Simulation summary

## CuAl (space group No. 47), same cell size and shape as PtAl
DFT (PBEsol) results
DOS near E_F (about ±0.2 eV): 0.380 states/eV per atom

## Na2GeMoN4 (space group I-4), +1.6% uniaxial strain along [001], other dimensions held
HSE06 hybrid DFT results
calculated lowest direct band-gap energy E_dir: 3.044 eV

## CsGaS2 (space group No. 140)
PET-OMAD-S (machine-learned potential) results
ΔH_f: -1.0 eV/atom

## Zn5STe4 (space group I-4)
Stillinger-Weber (force field) results
incompressibility: 70 GPa

## Sr2CuRuFe2Si4 (space group No. 21)
r2SCAN meta-GGA results
ΔH_f: -0.4 eV/atom

## Si3Te4 (space group No. 166)
DFT-LDA results
atomic volume: 25 Å^3/atom

## Pb2Sn2HgTe5 (space group No. 8)
PET-MAD-S 1.6 (machine-learned potential) results
remark: without LO-TO splitting
ω_max(Γ): 173 cm^-1

## RhPt3Zn4 (space group No. 123)
r2SCAN+SOC results
DOS near E_F (about ±0.2 eV): 0.191 states/eV per atom

## ordered GaP0.2As0.8 (space group No. 119)
WC results
calculated band gap E_g: 0.7 eV
expt.: GaP0.2As0.8 (alloy, F-43m): band gap 1.67 eV (polycrystal, 1e+17 carriers per cm³, 300 K, direct, electroreflectance)

## SrBaAgBi (space group No. 216)
DFT-LDA results
ΔH_f: -0.7 eV/atom

## Sn2TiSe4Te2 (space group C2/m)
rVV10 results
wavenumber of the lowest-lying optical phonon at the Brillouin zone centre (negative if imaginary): -94.65 cm^-1

## Ti2Si3 (space group No. 43)
PET-OMAD-S (machine-learned potential) results
remark: without LO-TO splitting
ω_max(Γ): 428 cm^-1

## ordered AlSb0.5As0.5 (space group No. 123), under uniaxial strain of -1.2% in the [110] direction
DFT (PBEsol) results
atomic volume: 21 Å^3/atom

## Sc2HfZrTi4Sb4 (space group No. 38)
optB88-vdW results
calculated band gap E_g: 0.0 eV

## Ga2Se3S2 (space group No. 8)
MACE-MPA-0+D3(BJ) (machine-learned potential) results
atomic volume: 24 Å^3/atom

## Heusler HfAu2In
vdW-DF2 results
atomic volume: 21 Å^3/atom
expt.: volume 17.28 Å³/atom (diffraction)